A (110)-oriented film of GdPdBi (roughly 12 angstroms thick) was studied in HSE06, where its workfunction equals 3.54 eV. Within LDA, a neutral W vacancy (next to 3 S and 3 Se) in W2SSeTe2 (P3m1) (24-atom cell, from the pure elements) (remark: doubtful: it includes the strain energy of another functional's geometry) is found to have a ΔE_f of 5.04 eV. Experimentally, undoped MgMoO4 (C2/m) has a band gap of 4.97 eV (single crystal, optical absorption edge). P substituting for O (next to 1 Mg and 2 Mo) in wolframite-type MgMoO4 (P2/c) (6.25% P) was studied in TPSSh (remark: doubtful), where its calculated width of the largest electronic gap close to E_F equals 1.142 eV. Mg3IrCu2(10-10) (P-3m1) (7.6 Å thin film) was studied in r²SCAN, where its surface energy γ equals 1.43 J m⁻². InAlNSb (P3m1) was studied in PBEsol, where its calculated band gap E_g equals 0.00 eV. Within PBEsol+SOC, the (110) surface of MgCo3Al2 (P4/mmm) (4.0 Å film) is found to have a surface energy γ of 1.96 J m⁻². Within PBEsol, a (001)-oriented film of Ca4Sn2N (~7 Å thick, indexed on the ordered crystal's axes, outermost Ca replaced by Sr) is found to have a nearest-neighbor distance averaged over all atoms of 2.681 Å, a geometric thickness (center to center of the outermost atoms) of 5.087 Å and a distance from a substituent to the closest unsubstituted atom of the slab of 2.543 Å. Ag2Al (P21/m) was studied in r²SCAN, where its DOS within ~0.2 eV of E_F equals 0.256 states/eV per atom. AuCoF6 (P-1) was studied in PBEsol, where its net magnetic moment μ equals 0.50 μB/atom. Cd3ZnS3Te(010) (Cm) (4.1 Å thin film) was studied in HSE06, where its calculated minimum direct band gap equals 3.351 eV. A sheet of NiO2 (R-3m) (2 layers) was studied in HSE06+D3, where its electron effective mass equals 0.79 m₀. A neutral missing cobalt atom (v_Co) in Mg4Co (I4/m) (supercell size: 60 atoms, chemical potential limit: Co-rich) was studied in r2SCAN+rVV10 (remark: doubtful: it includes the strain energy of another functional's geometry), where its ΔE_f equals -1.32 eV. Experiment gives bulk Pt0.5Ni0.5 (alloy, disordered fcc, Fm-3m) a band gap of 0 eV (a metal, no gap). NiPt(11-20) (P3m1) (5.3 Å thin film) was studied in PBEsol, where its calculated band gap E_g equals 0.00 eV. Within LDA, InGaSeTe (P3m1) (remark: doubtful: the gap is so narrow that the bands may be inverted) is found to have a hole effective mass m_h* harmonically averaged over directions of 0.271 m₀. Within PET-OMAD-S (machine-learned potential), Y6Cu2Zn3Ag (I4mm) is found to have a transverse sound velocity v_t of the polycrystalline aggregate of 2.211 km/s and a θ_D^el of 264.6 K. Sulfur substituting for arsenic (S_As) (site 3 of 5) in In3Al3PAs5 (Pm) (sublattice concentration 1/10) was studied in r2SCAN+rVV10, where its ΔE_sub equals 0.04 eV. Within PBEsol, a neutral missing silicon atom (v_Si) in Pd8Si2S (P-1) (33 atoms per supercell) (remark: doubtful: it relaxed to a cell whose proportions differ from the given one's by over 8%) is found to have a DOS within ~0.4 eV of E_F of 0.470 states/eV per atom. Within r²SCAN, a (010)-oriented film of Cs4PtO4 (~13 Å thick, indexed on the ordered crystal's axes, outermost O replaced by Se) is found to have a VBM depth below vacuum of 3.91 eV. Within PBEsol, V5Cr4Ni(110) (P4/mmm) (8.2 Å thin film) is found to have a workfunction of 4.85 eV. LiNbO3-type LiUO3(11-20) (8.1 Å thin film) was studied in HSE06, where its net magnetic moment μ equals 0.20 μB/atom. A 2D sheet of YSI (Pmmn) (2-layer slab) was studied in HISS (remark: doubtful), where its electron effective mass equals 0.53 m₀. Within r²SCAN, a neutral missing platinum atom (v_Pt) in Mg3Y3Pt2Cu (P31m) (27 atoms per supercell) is found to have an average displacement of first-nearest-neighbor atoms away from the defect site of 0.062 Å and a largest host-atom relaxation distance of 0.105 Å. The (11-20) surface of SnGe3 (R-3) (10.3 Å film) was studied in BLYP (remark: doubtful: it includes the strain energy of another functional's geometry), where its surface energy γ equals 0.34 J m⁻². Within PBEsol+DMFT, molybdenum substituting for iron (Mo_Fe) in CuFeSb (R-3m) (sublattice concentration 1/8) is found to have a highest long-lived on-site d-electron moment in the paramagnetic (PM) phase of 1.196 Bohr magnetons and a maximum equal-time d-shell moment of 2.023 Bohr magnetons.